* FeMn in P-6m2, hexagonal, P-6m2 site ordering, fraction of unlike pairs = 64%: r2SCAN volume 13.5 A^3/atom
* CoNi<sub>3</sub>Sn<sub>3</sub> in Cm, monoclinic: MACE-MPA-0 (machine-learned potential) volume 16.5 A^3/atom
* Ge<sub>3</sub>Hf<sub>2</sub>Nb<sub>2</sub> in R-3m, rhombohedral: r2SCAN volume 19.5 A^3/atom
* BGaN<sub>2</sub> in Aem2, orthorhombic, under 1 GPa: r²SCAN+rVV10 volume 10.4 A^3/atom
* BiInO<sub>2</sub> in C2/c, monoclinic: r2SCAN volume 16.7 A^3/atom
* C<sub>6</sub>H<sub>2</sub>Cl<sub>2</sub>O<sub>4</sub> in P2<sub>1</sub>/c, monoclinic, under biaxial strain of -1% in the (001) plane: rVV10 volume 12.0 A^3/atom [measured: unstrained C6H2Cl2O4 (P21/c): volume 12.31 Å³/atom (100 K, diffraction)]
* Ge4SPoTe2 in Fmm2: PBEsol volume 25.6 A^3/atom
* CS<sub>2</sub> (carbon disulfide) in Pnma, orthorhombic: r²SCAN+D3(BJ) volume 26.0 A^3/atom
* Fr4K2ICl5 in P-3m1, at 4 GPa: PBEsol volume 34.2 A^3/atom
* Ga<sub>2</sub>Lu<sub>6</sub>N in Fm-3m, cubic: r2SCAN volume 21.6 A^3/atom
* CuNi<sub>2</sub>Ti<sub>5</sub> in P4/mmm, tetragonal: MACE-MPA-0 (machine-learned potential) volume 14.4 A^3/atom
* AgO<sub>8</sub>P<sub>2</sub>Rh in C2/m, monoclinic, under biaxial strain of +2% in the (001) plane: r2SCAN volume 12.3 A^3/atom
* SrHOCl in P63mc, +1.5% biaxial strain in the (11-20) plane: PBEsol volume 18.4 A^3/atom
* AgCdPdZn in F-43m, cubic: HSE06 volume 16.6 A^3/atom
* Pd<sub>2</sub>PuSi<sub>2</sub> in I4/mmm, tetragonal: PET-OMat-S (machine-learned potential) volume 17.3 A^3/atom
* BaCu<sub>2</sub>F<sub>2</sub>S<sub>2</sub>Sr in P4mm, tetragonal: PBEsol volume 17.3 A^3/atom
* GeMn<sub>2</sub>Rh<sub>3</sub> in P-3m1, trigonal, under 6 GPa: rVV10 volume 13.9 A^3/atom
* CoRu<sub>7</sub> in Fm-3m, cubic, under biaxial strain of +0.8% in the (001) plane: GFN1-xTB (tight binding) volume 13.7 A^3/atom
* CGeSi<sub>8</sub> in R3m, rhombohedral: GFN1-xTB (tight binding) volume 20.0 A^3/atom
* Cu<sub>2</sub>MgN<sub>4</sub>W in I-42m, tetragonal, +1.5% uniaxial strain parallel to [100]: PBEsol volume 11.9 A^3/atom
* Ba<sub>3</sub>O<sub>24</sub>Sr<sub>5</sub>Ti<sub>8</sub> in P4/mmm, tetragonal, under biaxial strain of +3% in the (110) plane: r2SCAN volume 12.9 A^3/atom
* C<sub>9</sub>H<sub>6</sub>AuClN<sub>3</sub>PS<sub>3</sub> in P-1, triclinic, under 6 GPa: PET-OMat-S+D3(BJ) (machine-learned potential) volume 11.0 A^3/atom [measured: C9H6AuClN3PS3 (P-1) at ambient pressure: volume 14.09 Å³/atom (100 K, diffraction)]
* CuFeNi<sub>4</sub> in Pmmm, orthorhombic: PBEsol volume 10.7 A^3/atom
* AgBa<sub>2</sub>O<sub>4</sub>Y in P4/mmm, tetragonal, under 20 GPa: HSE06 volume 16.9 A^3/atom